## marcasite iron ditelluride(010) surface (space group Pnnm, orthorhombic), 12.3 Å film
PBEsol results
remark: doubtful
work function: 4.76 eV

## Se2SiO6 (space group P21/c, monoclinic)
LDA results
calculated smallest direct gap: 4.315 eV

## ScCrO3 (space group R3c)
LDA results
largest spin moment on one atom: 2.966 μB
expt.: ScCrO3 (Pnma): ordered moment 2.7 μB (for Cr, 1.5 K, neutron powder diffraction)

## InSc2Y2N5 (space group I4/mmm, tetragonal), C-on-N substitution (next to 5 Sc and 1 Y), 10% C
PBE results
lattice constant a: 3.358 Å
lattice constant c: 23.71 Å
mean distance from the doped site to its 6 nearest neighbours: 2.366 Å
change in volume per atom: 1.026 %

## InCuPI(11-20) surface (space group R3m, rhombohedral), 6.2 Å film
HSE06+D4 results
calculated smallest direct gap: 1.544 eV

## GaFe2N3(010) surface (space group Imm2, orthorhombic), 18.9 Å film
PBE results
remark: doubtful
work function: 5.60 eV

## FeB (iron monoboride) (space group Pnma, orthorhombic), (001) face, 9.9 Å film
PBEsol results
work function: 4.86 eV
expt.: FeB (Pnma): work function 3.6 eV

## Zn2Cd3MgO6 (space group P3m1, trigonal), neutral antisite Cd on the Mg sublattice, 48-atom cell, from the pure elements
SevenNet-l3i5 (machine-learned potential) results
defect formation energy: 3.12 eV

## GaAlAs2 (space group I-4m2, tetragonal)
PBE results
lattice constant a: 8.141 Å
lattice constant c: 11.48 Å

## WNbS2Se2 (space group P-6m2, hexagonal), Sb-on-S substitution, 25% Sb
LDA results
density of states within about 0.4 eV of the Fermi level: 0.392 states/eV per atom

## Ge2Bi2SeTe4 (space group Cm)
r2SCAN+rVV10 results
volume: 31.7 Å³ per atom

## TaTi3Si4 (space group Pmmm), neutral Ti-on-Si antisite (site 1 of 2), 32-atom cell, from the pure elements
PBEsol results
defect formation energy: 0.61 eV

## MoWNbSi6(100) surface (space group Fmm2, orthorhombic), 9.1 Å film
r²SCAN results
density of states within about 0.2 eV of the Fermi level: 0.514 states/eV per atom

## tetragonal hafnium dioxide(100) surface, 3.6 Å film
HSE06@PBE results
calculated smallest direct gap: 5.694 eV
expt.: bulk HfO2 (monoclinic, P21/c): smallest direct gap 5.61 eV (powder, 300 K, diffuse reflectance)

## 3C-aluminium nitride(110) surface, 10.8 Å film
PBEsol results
surface energy: 2.43 J/m²

## KBr (space group Pm-3m)
PBEsol results
calculated widest gap near the Fermi level: 3.991 eV
calculated gap between filled and empty levels: 3.991 eV
expt.: KBr (Fm-3m): band gap 7.4 eV

## ZnMgF4(100) surface (space group P-421m, tetragonal), 9.5 Å film
HSE06 results
calculated band gap: 6.83 eV

## Mg2SiGeO6 (space group Cm)
revPBE results
remark: doubtful
hole mass (harmonic mean over directions): 2.671 m_e

## alpha-lead monoxide (space group P4/nmm, tetragonal), 2D sheet, 2 layers
r²SCAN results
electron affinity: 2.09 eV

## HfSnSe4 (space group P2/m), sheet, 1 layer
LDA results
remark: doubtful: it includes the strain energy of another functional's geometry
energy of formation: -0.75 eV per atom

## CrSi2 (chromium disilicide) (space group I4/mmm, tetragonal), (110) face, 13.1 Å film
r²SCAN results
remark: doubtful: it includes the strain energy of another functional's geometry
surface energy: 2.17 J/m²

## α-aluminium hydride(11-20) surface, 6.7 Å film
r2SCAN+D3(BJ) results
ionization potential: 6.83 eV

## TiH2 (titanium dihydride), slab model of the (111) surface, about 8 Å thick, with Cl for the outermost H
PBE results
work function: 3.80 eV

## GeBi2Te4, Cd-on-Bi substitution (site 2 of 2) in a sheet, 1 in 8
PBE results
remark: doubtful
work function: 4.91 eV

## LN-type zinc metatitanate(11-20) surface, 5.1 Å film
rigid-ion Morse (force field) results
surface energy: 1.64 J/m²

## Heusler FeCo2In (space group Fm-3m), (110) surface, 6.2 Å film
PBEsol results
mean distance to the nearest neighbour: 2.472 Å
distance between the film's outermost nuclei: 4.887 Å
shortest distance between two atoms: 2.440 Å

## RuNi (space group P4/mmm, tetragonal)
LDA (VWN) results
density of states within about 0.2 eV of the Fermi level: 1.364 states/eV per atom
mean Fermi velocity: 3.768 10⁵ m/s

## SnGe2SeTe2 (space group P3m1, trigonal)
vdW-DF results
remark: doubtful: it includes the strain energy of another functional's geometry
energy of formation: -0.20 eV per atom

## SnCdSrH2(11-20) surface (space group P3m1, trigonal), 11.9 Å film
LDA results
electron affinity: 4.16 eV

## Pt3PdSc4Sb4 (space group P-43m, cubic)
MACE-MPA-0 (machine-learned potential) results
bulk modulus: 109 GPa

## MgSiO3 (magnesium metasilicate) (space group C2/m, monoclinic), (001) face, 5.5 Å film
PBEsol results
electron affinity: 3.59 eV

## Al3Ga3P2As4 (space group P3m1, trigonal)
PBEsol results
lattice constant a: 3.959 Å
lattice constant c: 19.39 Å